## PtBiTe (P213), (001) surface, 10.2 Å film
PBE results
workfunction: 4.26 eV

## hexagonal MoAl5 (P6322)
PBEsol results
volume: 15.2 Å³/atom
experimental value: volume = 15.43 Å³/atom (diffraction)

## trigonal TaSiC2 (P3m1), neutral C-on-Si antisite (CSi), vs. pure elements, 36 atoms/cell
vdW-DF-cx results
remark: doubtful: it includes the strain energy of another functional's geometry
E_form: 4.17 eV

## ThCl4 (I41/amd), (110) surface, 9.0 Å film
CHGNet 0.3.0 (machine-learned potential) results
surface energy γ: 0.15 J/m^2

## monoclinic Ni3PtSi4 (Pm), neutral Pt-on-Ni antisite (PtNi) (site 2 of 3), vs. pure elements, 32 atoms/cell
r2SCAN results
E_form: -0.25 eV

## tetragonal Cu2AlInSe4 (I-4)
PBE results
θ_D from the mean sound velocity: 254.4 K

## hexagonal Ti6BSi2 (P-62m)
PBE results
DOS within ~0.4 eV of E_F: 0.719 states/eV per atom

## tetragonal IrNiCuAl3 (P4mm)
PBE results
DOS within ~0.4 eV of E_F: 0.267 states/eV per atom

## rhombohedral Ga2NP (R3m)
vdW-DF-cx results
calculated bandgap energy: 0.00 eV

## CdSnO3 (R32), In substituting for Sn, 1 in 6
PBE+D3(BJ) results
net spin magnetisation per cell: 0.999 μB
largest single-site spin moment (m_max): 0.142 μB

## rhombohedral ZnIn2S4 (R3m), sheet, 2 layers
PET-MAD-S 1.6+D3(BJ) (machine-learned potential) results
cleaving energy: 0.60 J/m^2

## trigonal palladium thiophosphate (Pd3P2S8) (P-3m1), Sb at the P position (SbP), substitution level 1/4
PBE+D3(BJ) results
substitutional energy: 1.22 eV

## orthorhombic La2Ru6InSi3 (Pmm2)
vdW-DF-C09 results
DOS within ~0.4 eV of E_F: 0.810 states/eV per atom

## 1T-titanium(IV) selenide
LDA results
DOS within ~0.2 eV of E_F: 0.324 states/eV per atom
average Fermi velocity: 4.252 10⁵ m/s

## hexagonal NbCu (P63/mmc), (10-10) facet, thickness t = 10.3 Å
PBEsol results
workfunction: 4.79 eV

## NbWSe4 (P-6m2)
PBE+D3(BJ) results
a-axis lattice constant: 3.348 angstrom
lattice parameter c: 12.67 angstrom

## 1T-vanadium(IV) sulfide (P-3m1), 2D sheet, number of layers: 1
r²SCAN+D3(BJ) results
formation energy per atom: -0.97 eV per atom

## CoNiSi2 (Pmc21), (010) surface, 17.5 Å film
LDA results
DOS within ~0.2 eV of E_F: 0.432 states/eV per atom

## hexagonal AgBa3N (P63/mmc)
WC results
formation energy per atom: -0.50 eV per atom

## orthorhombic AlInGaPSb2 (C2221), (110) facet, thickness t = 17.2 Å
LDA results
ionisation energy: 4.64 eV

## Ge2BiSb3Te8 (Cm)
PBEsol results
mean nearest-neighbour (NN) distance of tellurium for a coordination number of 2: 2.915 angstrom

## trigonal GeSi3 (P3m1), P at the Si position (PSi) (site 5 of 9), substitution level 1/27
MACE-MPA-0 (machine-learned potential) results
substitutional energy: -0.05 eV

## trigonal HfZrCl6 (P-31m)
PBE+D3(BJ) results
DOS within ~0.4 eV of E_F: 0.296 states/eV per atom

## hexagonal close-packed nickel, (10-10) facet, thickness t = 8.6 Å
PBE results
workfunction: 4.95 eV
experimental value: Ni (phase not stated): work function = 5.15 eV (clean surface in vacuum)

## tetragonal Zr8N5 (P-4m2)
r2SCAN results
DOS within ~0.4 eV of E_F: 0.458 states/eV per atom

## orthorhombic W3MoS8 (Pmm2), neutral Mo-on-S antisite (MoS) (site 2 of 4), 24-atom supercell
r2SCAN results
net spin magnetisation per cell: 2 μB
largest single-site spin moment (m_max): 1.941 μB

## rhombohedral CdSnSb2 (R3m), (11-20) facet, thickness t = 4.6 Å
r2SCAN results
ionisation energy: 5.10 eV

## orthorhombic Ge2Si3 (Imm2), neutral Ge vacancy (VGe) (site 4 of 4), in the germanium-rich limit, using a cell of 30 atoms
r²SCAN+rVV10 results
E_form: 3.53 eV

## monoclinic InGa3Se4 (P21/m), neutral In vacancy (VIn), 32-atom supercell
HSE06 results
remark: doubtful
calculated widest band gap in the vicinity of the Fermi level: 1.440 eV
net spin magnetisation per cell: 0.250 μB
largest single-site spin moment (m_max): 0.027 μB

## orthorhombic ZrGe2SiO8 (Pmmm)
PBE results
a-axis lattice constant: 2.937 angstrom
lattice constant b: 6.486 angstrom
lattice parameter c: 6.492 angstrom
density: 5.270 g/cc
mean distance to the closest neighbouring atom: 1.896 angstrom
mean nearest-neighbour (NN) distance of germanium for a coordination number of 6: 1.939 angstrom

## tetragonal zirconium(IV) oxide (ZrO2) (P42/nmc), (100) facet, thickness t = 3.6 Å
PBE0@PBE results
calculated E_g (direct): 6.325 eV
experimental value: ZrO2 (tetragonal, P42/nmc): smallest direct gap = 5.87 eV (film, nanostructure, 5 nm layers in Al2O3 nanolaminate, Al2O3 absorption subtracted, optical transmission and reflection)

## tetragonal HgZn2Sn3P6 (P-4m2), neutral Sn vacancy (VSn) (site 2 of 2), 24-atom supercell
PBEsol results
largest single-site spin moment (m_max): 0.000 μB